Computed values

GGA-PBEsol predicts that LiAsCr4O8 (I-4m2) has an a-axis length of 5.968 Å, a c of 8.170 Å, a mass density of 4.770 g cm⁻³, a ⟨dNN⟩ of 1.977 Å, a shortest bond length from Li to its first coordination sphere of 1.982 Å and a largest Li–ligand distance in the first coordination shell of 1.982 Å.
GGA-PBEsol predicts that Ag3Au3Sb2 (R3m) (at 16 GPa) has an a-axis length of 4.586 Å, a c of 22.46 Å, a mass density of 14.10 g cm⁻³, a ⟨dNN⟩ of 2.794 Å, a shortest bond length from Ag to its first coordination sphere of 2.778 Å and a largest Ag–ligand distance in the first coordination shell of 3.244 Å.
GGA-PBEsol predicts that CsLiNb2O6 (R32) has an a-axis length of 5.683 Å, a c of 13.93 Å, a mass density of 5.392 g cm⁻³ and a ⟨dNN⟩ of 2.171 Å.
GGA-PBE gives Mo2Co (Fm-3m) (at 2.5 GPa) (remark: not the ground state) an a-axis length of 5.712 Å, a mass density of 8.939 g cm⁻³, a ⟨dNN⟩ of 2.473 Å, a shortest bond length from Co to its first coordination sphere of 2.473 Å, a largest Co–ligand distance in the first coordination shell of 2.473 Å and a volume change of -1.217 %.
GGA-PBEsol predicts that Ca3NCl3 (Pm-3m) (at 1 GPa) has an a-axis length of 5.290 Å, a mass density of 2.698 g cm⁻³, a ⟨dNN⟩ of 2.645 Å, a shortest bond length from Ca to its first coordination sphere of 2.645 Å, a largest Ca–ligand distance in the first coordination shell of 2.645 Å and a volume change of -1.728 %.
r²SCAN gives VSiC2 (P6_3mc) (-1.5% strain applied along the [1-100] axis) an a-axis length of 3.067 Å, a c of 10.54 Å, a mass density of 3.949 g cm⁻³, a ⟨dNN⟩ of 1.894 Å, a shortest bond length from Si to its first coordination sphere of 1.865 Å and a largest Si–ligand distance in the first coordination shell of 1.922 Å.
GGA-PBE predicts that Mg3ZnO4 (R-3m) has an a-axis length of 3.025 Å, a c of 29.57 Å, a mass density of 4.301 g cm⁻³, a ⟨dNN⟩ of 2.129 Å and a minimum pair distance r_min around Zn sites of 2.165 Å.
GGA-PBE predicts that K2LiOs2O6 (R-3) has an a-axis length of 5.428 Å, a c of 18.36 Å, a mass density of 5.971 g cm⁻³ and a ⟨dNN⟩ of 2.158 Å.
GGA-PBE gives Zr2Mn3Si (Ama2) an a-axis length of 8.111 Å, a b-axis lattice constant of 8.713 Å and a c of 4.955 Å.
r²SCAN predicts that BaNbO3 (Pm-3m) (at 20 GPa) has an a-axis length of 3.980 Å, a mass density of 7.331 g cm⁻³, a ⟨dNN⟩ of 2.155 Å and a mean distance d_avg of the 12 nearest atoms from the Ba site of 2.814 Å. As measured, BaNbO3 (perovskite, Pm-3m) at ambient pressure has a = 4.093 Å (second of two samples, powder diffraction).
GGA-PBEsol predicts that YInGa2N4 (Pmmm) (at 15 GPa) has an a-axis length of 3.157 Å, a b-axis lattice constant of 4.478 Å, a c of 6.205 Å, a mass density of 7.558 g cm⁻³, a ⟨dNN⟩ of 2.203 Å and a shortest bond length from Y to its first coordination sphere of 2.239 Å.
GGA-PBEsol gives BaZrPI (R3m) an a-axis length of 4.068 Å, a c of 23.60 Å, a mass density of 5.692 g cm⁻³, a ⟨dNN⟩ of 2.834 Å, a shortest bond length from I to its first coordination sphere of 3.120 Å and a largest I–ligand distance in the first coordination shell of 3.120 Å.
PBE+U predicts that Cs2Co2Zn4O7 (P4_2/mnm) has an a-axis length of 11.16 Å and a c of 3.511 Å.
GGA-PBEsol gives Ba2ZrSnO6 (Fm-3m) (at 1.5 GPa) an a-axis length of 8.276 Å, a mass density of 6.804 g cm⁻³, a ⟨dNN⟩ of 2.237 Å and a mean distance d_avg of the 6 nearest atoms from the Sn site of 2.063 Å.
GGA-PBEsol gives Ba2RuTaO6 (P4/mmm) (+3.6% biaxial strain parallel to (001)) an a-axis length of 4.201 Å, a c of 7.915 Å, a mass density of 7.760 g cm⁻³, a ⟨dNN⟩ of 2.180 Å, a shortest bond length from O to its first coordination sphere of 1.934 Å and a largest O–ligand distance in the first coordination shell of 2.100 Å.
GGA-PBE gives LaNbO4 (I4_1/a) (-0.75% biaxial strain parallel to (001)) an a-axis length of 5.388 Å, a c of 11.81 Å, a mass density of 5.732 g cm⁻³, a ⟨dNN⟩ of 1.977 Å, a shortest bond length from O to its first coordination sphere of 1.873 Å and a largest O–ligand distance in the first coordination shell of 1.873 Å. In the lab, unstrained LaNbO4 (monoclinic, C2/c) shows a density of 5.906 g/cm³ (powder, X-ray density, XRD unit cell).
GGA-PBE gives VCoSi (Pnma) (-1% biaxial strain parallel to (001)) an a-axis length of 5.897 Å, a b-axis lattice constant of 3.516 Å, a c of 6.878 Å, a mass density of 6.424 g cm⁻³, a ⟨dNN⟩ of 2.324 Å and a shortest bond length from Co to its first coordination sphere of 2.238 Å. In the lab, VCoSi (Pnma) shows a = 5.941 Å (powder, Guinier X-ray diffraction, on the paper's own axes).
GGA-PBE gives PdRuSi2 (P2_1/m) (-1% biaxial strain parallel to (001)) an a-axis length of 5.588 Å, a b-axis lattice constant of 3.091 Å, a c of 6.531 Å, a mass density of 7.763 g cm⁻³, a ⟨dNN⟩ of 2.428 Å and a shortest bond length from Si to its first coordination sphere of 2.407 Å.
GGA-PBE gives B1 PbTe an a-axis length of 6.563 Å, a mass density of 7.868 g cm⁻³, a ⟨dNN⟩ of 3.281 Å, a shortest bond length from Te to its first coordination sphere of 3.281 Å and a largest Te–ligand distance in the first coordination shell of 3.281 Å. As measured, it has a = 6.45 Å (single crystal, single-crystal X-ray diffraction) and a density of 8.15 g/cm³ (altaite, natural mineral).
LDA predicts that Ge2SiN4 (P2_1/m) (+2% biaxial strain parallel to (001)) has an a-axis length of 7.991 Å, a b-axis lattice constant of 3.065 Å, a c of 7.811 Å, a mass density of 4.619 g cm⁻³, a ⟨dNN⟩ of 1.780 Å and a shortest bond length from N to its first coordination sphere of 1.724 Å.
GGA-PBE predicts that Li2TaNbO6 (R3) has an a-axis length of 5.250 Å, a c of 14.47 Å, a mass density of 5.534 g cm⁻³, a ⟨dNN⟩ of 1.959 Å, a shortest bond length from Nb to its first coordination sphere of 1.901 Å and a largest Nb–ligand distance in the first coordination shell of 2.139 Å.
GGA-PBE predicts that MgGd2Ge2 (P4/mbm) (+0.75% strain applied along the [001] axis) has an a-axis length of 7.331 Å, a c of 4.320 Å, a mass density of 6.923 g cm⁻³, a ⟨dNN⟩ of 2.798 Å, a shortest bond length from Ge to its first coordination sphere of 2.550 Å and a largest Ge–ligand distance in the first coordination shell of 2.550 Å. As measured, unstrained MgGd2Ge2 (P4/mbm) has a = 7.291, c = 4.283 Å (diffraction).
rVV10 predicts that Pb2SnI6 (P-3m1) (-1.5% biaxial strain in the (0001) plane) has an a-axis length of 4.517 Å, a c of 21.19 Å, a mass density of 5.743 g cm⁻³, a ⟨dNN⟩ of 3.255 Å, a shortest bond length from Sn to its first coordination sphere of 3.231 Å and a largest Sn–ligand distance in the first coordination shell of 3.231 Å.
GGA-PBEsol predicts that Hf2ZrTiO8 (C222) (+2.4% biaxial strain parallel to (001)) has an a-axis length of 5.695 Å, a b-axis lattice constant of 10.58 Å, a c of 5.407 Å, a mass density of 6.362 g cm⁻³, a ⟨dNN⟩ of 2.009 Å and a shortest bond length from Zr to its first coordination sphere of 2.087 Å.